{"formula": "Au4Si", "sg": "C2221, #20", "xc": "DFT (PBEsol)", "volume [Å³ per atom]": 18}
{"formula": "MgHgTe2", "sg": "Pmn21, #31", "xc": "WC", "volume [Å³ per atom]": 34}
{"formula": "Cd5S2Se3", "sg": "Imm2, #44", "xc": "DFT (PBEsol)", "volume [Å³ per atom]": 27}
{"formula": "Mg4N2HF", "sg": "Imma, #74", "xc": "DFT (r2SCAN)", "volume [Å³ per atom]": 11}
{"formula": "NbVO5", "sg": "P-1, #2", "xc": "PET-OMAD-S (machine-learned potential)", "volume [Å³ per atom]": 13}
{"formula": "TiV2Mo", "sg": "F-43m, #216", "xc": "DFT (r2SCAN)", "volume [Å³ per atom]": 15}
{"formula": "uranium trioxide", "sg": "Pm-3m, #221", "experimental value": "volume = 17.82 Å³/atom (diffraction)", "xc": "DFT (PBEsol)", "volume [Å³ per atom]": 18}
{"formula": "HfV3In2C2", "sg": "P3m1, #156", "xc": "r²SCAN+rVV10", "volume [Å³ per atom]": 14}
{"formula": "Ga2BP2As", "sg": "I-4m2, #119", "xc": "DFT (r2SCAN)", "volume [Å³ per atom]": 18}
{"formula": "Zn4Se2STe", "sg": "I-42m, #121", "xc": "DFT (r2SCAN)", "volume [Å³ per atom]": 23}
{"formula": "Ti2Ir2SiGe", "sg": "Pmn21, #31", "xc": "SevenNet-l3i5 (machine-learned potential)", "volume [Å³ per atom]": 15}
{"formula": "MgAg2Cu", "sg": "I-4m2, #119", "xc": "DFT (r2SCAN)", "volume [Å³ per atom]": 16}
{"formula": "Sb3AsAg4Se8", "sg": "R-3m", "xc": "DFT (PBEsol)", "volume [Å³ per atom]": 22}
{"formula": "Mn3FeCoGe3", "sg": "P6322, #182", "xc": "MACE-MPA-0 (machine-learned potential)", "volume [Å³ per atom]": 13}
{"formula": "AlW4", "sg": "I4/m, #87", "xc": "DFT (r2SCAN)", "volume [Å³ per atom]": 16}
{"formula": "NiAu4Cu5", "sg": "P4/mmm, #123", "xc": "EAM (force field)", "volume [Å³ per atom]": 14}
{"formula": "Hf8Sb3As", "sg": "Amm2, #38", "xc": "DFT (r2SCAN)", "volume [Å³ per atom]": 21}
{"formula": "SrGaN", "sg": "P4/nmm, #129", "xc": "DFT (r2SCAN)", "volume [Å³ per atom]": 19}
{"formula": "SnTiO3", "sg": "P21/m, #11", "xc": "DFT (PBEsol)", "volume [Å³ per atom]": 14}
{"formula": "W2Si3Ge", "sg": "Amm2, #38", "xc": "DFT (r2SCAN)", "volume [Å³ per atom]": 14}
{"formula": "KRb3Li4Te4", "sg": "I4mm", "xc": "PET-OMat-S (machine-learned potential)", "volume [Å³ per atom]": 32}
{"formula": "RbNaPb2As2", "sg": "Cm, #8", "xc": "DFT (r2SCAN)", "volume [Å³ per atom]": 32}
{"formula": "Hf2MoWO10", "sg": "Pm", "xc": "PET-MAD-S 1.6 (machine-learned potential)", "volume [Å³ per atom]": 13}
{"formula": "ScMnRuSi2", "sg": "I-4m2", "xc": "DFT (r2SCAN)", "volume [Å³ per atom]": 15}
{"formula": "FrCsAu6Se4", "sg": "C2/m, #12", "xc": "GAM", "volume [Å³ per atom]": 37}
{"formula": "Ag2Cu7", "sg": "P-31m", "xc": "DFT (PBEsol)", "volume [Å³ per atom]": 13}
{"formula": "BaCdS2O8", "sg": "P-1", "xc": "MACE-MPA-0 (machine-learned potential)", "volume [Å³ per atom]": 14}
{"formula": "Mg3H4Si2O9", "sg": "P31m, #157", "experimental value": "volume = 9.89 Å³/atom (diffraction)", "xc": "rVV10", "volume [Å³ per atom]": 10}
{"formula": "Fe5CoNi4", "sg": "P4/m, #83", "xc": "DFT (PBEsol)", "volume [Å³ per atom]": 11}
{"formula": "Zr2TiVTe8", "sg": "C2/m, #12", "xc": "rev-vdW-DF2", "volume [Å³ per atom]": 28}
{"formula": "LiTlZnSe2", "sg": "C2/m", "xc": "hybrid DFT (HSE06)", "volume [Å³ per atom]": 25}
{"formula": "CaLaGaS4", "sg": "P21/m", "xc": "DFT (r2SCAN)", "volume [Å³ per atom]": 24}